Compound & Space group & System & Functional & Remark & Result & lab value \\
\hline
Pd5GeSi4 & P4/mmm & on the lattice of Ru5GeSi4 & LDA & - & computed band gap 0.00 eV & - \\
tetragonal AlCuRu$_{2}$ & P4/mmm & - & HSEsol & - & mean density of states in a window of roughly ±0.2 eV centred on E$_{F}$ 0.454 states/eV per atom & - \\
cubic YK$_{2}$O$_{6}$Br & Fm-3m & - & MACE-MPA-0 (machine-learned potential) & - & cell volume per atom 13.7 Å3/atom & - \\
trigonal HgCdMg$_{2}$Te$_{4}$ & P3m1 & - & HSE06 & - & cell volume per atom 34.6 Å3/atom & - \\
trigonal Al$_{5}$GaN$_{5}$P & P3m1 & under biaxial strain of +1% in the (0001) plane & HSE12 & - & computed band gap 0.00 eV & - \\
tetragonal NiFe$_{2}$Mn & P4/mmm & at 2.5 GPa & GGA-PBEsol & doubtful & magnetic moment per atom 0.20 μ_B/atom & - \\
tetragonal GaPd$_{2}$AlSr & I-4m2 & lattice fixed to that of SrMgPd$_{2}$Ga & GGA-PBEsol & - & ρ(300 K) 12.3 μΩ·cm & - \\
rhombohedral SnGe$_{4}$Se$_{4}$Te & R3m & - & r²SCAN & - & minimum optical phonon frequency ω$_{min}$ at the Γ point (imaginary modes negative) 33.62 cm-1 & - \\
triclinic HfAu$_{2}$Cs$_{2}$Se$_{3}$S & P1 & - & OFR2 & - & average electron effective mass 0.27 m₀ & - \\
CdMg3STe3 & R3m & - & PET-MAD-S 1.6 (machine-learned potential) & - & c$_{44}$ 12.94 GPa; Voigt-Reuss-Hill Poisson ratio ν$_{VRH}$ 0.340; longitudinal wave velocity of the polycrystalline aggregate 3.876 km s⁻¹; speed of sound (shear waves, polycrystal) 1.908 km s⁻¹; Debye temperature derived from elastic moduli 202.9 K & - \\
orthorhombic PH$_{2}$F$_{3}$ & Cmcm & at 0.5 GPa & GLLB-SC & - & computed smallest direct gap 10.77 eV & - \\
trigonal NaKSbH & P3m1 & - & r²SCAN & without LO-TO splitting & highest optical phonon frequency at Γ 1707 cm-1 & - \\
tetragonal AuNa$_{2}$H$_{5}$ & I4mm & - & GGA-PBEsol & - & E$_{form}$ -0.15 eV/atom & - \\
rhombohedral ordered Cd$_{0.2}$Zn$_{0.8}$Se & R3m & - & revM11 & doubtful: the k-mesh, or the interpolation on it, may be too coarse & computed band gap 7.55 eV & Cd0.2Zn0.8Se (alloy, zincblende, F-43m): band gap = 2.37 eV (film, 300 K, spectroscopic ellipsometry) \\
tetragonal Al$_{2}$CuAg & I-4m2 & - & r²SCAN & - & ρ(300 K) 8.8 μΩ·cm & - \\
hexagonal TiZrSi & P-62m & - & PET-OMat-S (machine-learned potential) & - & compression modulus 128 GPa & - \\